Compound & Space group & System & measured & Theory & Atomic volume [Å³/atom] \\
\hline
Ag2MnO8SrV2 & C2/c, No. 15 & - & volume 13.45 Å³/atom (diffraction) & r²SCAN+U & 13.5 \\
Fe21O23 & P1, No. 1 & - & - & r²SCAN+U & 10.4 \\
Dy2Al3Si2 & C2/m & - & volume 18.85 Å³/atom (diffraction) & r²SCAN & 18.9 \\
stannite BeCu2S4Sn & - & - & - & r²SCAN & 18.4 \\
zinc-blende BP & F-43m, No. 216 & - & volume 11.68 Å³/atom (diffraction) & r²SCAN & 11.7 \\
B6Nb3Ti2 & Cmmm, No. 65 & - & - & r²SCAN & 10.5 \\
BaCaSn & Pnma & - & - & r²SCAN & 38.1 \\
ordered Cs0.5Li0.5Cl & C2/c, No. 15 & - & - & r²SCAN & 30.0 \\
Ag2MnF6 & P-3 & - & - & r²SCAN+U & 13.1 \\
GeO6V2 & P-1, No. 2 & - & - & r²SCAN+U & 10.3 \\
BaAgP & P63/mmc & - & volume 25.76 Å³/atom (diffraction) & r²SCAN+rVV10 & 25.7 \\
Bi2Ge3Se6 & R3m, No. 160 & - & - & rev-vdW-DF2 & 25.8 \\
Sc4Mn4Si7 & I4/mmm & no spin & - & r²SCAN & 14.2 \\
Ge2S2Te & Cc, No. 9 & - & - & r²SCAN+rVV10 & 32.5 \\
Ir6Ti5V & Immm, No. 71 & - & - & r²SCAN & 14.7 \\
Ga2IrO6 & P42/mnm & - & - & r²SCAN & 10.2 \\
Co2InZr2 & P4/mbm, No. 127 & - & - & r²SCAN & 17.4 \\
MnPtSb & F-43m, No. 216 & - & volume 19.81 Å³/atom (diffraction) & r²SCAN & 20.0 \\
Pd & - & NM calculation & Pd (Fm-3m): volume 14.71 Å³/atom (diffraction) & r²SCAN & 14.9 \\
Al2Ca3Ge2 & Immm, No. 71 & - & - & r²SCAN & 24.8 \\
Co13Pd3 & Amm2, No. 38 & - & - & r²SCAN & 11.6 \\
MnScSi & P-62m, No. 189 & - & - & r²SCAN & 16.5 \\
Ho2NiSi & Amm2, No. 38 & - & - & r²SCAN & 20.7 \\
CuSr2Zn3 & Imm2, No. 44 & - & - & r²SCAN & 24.5 \\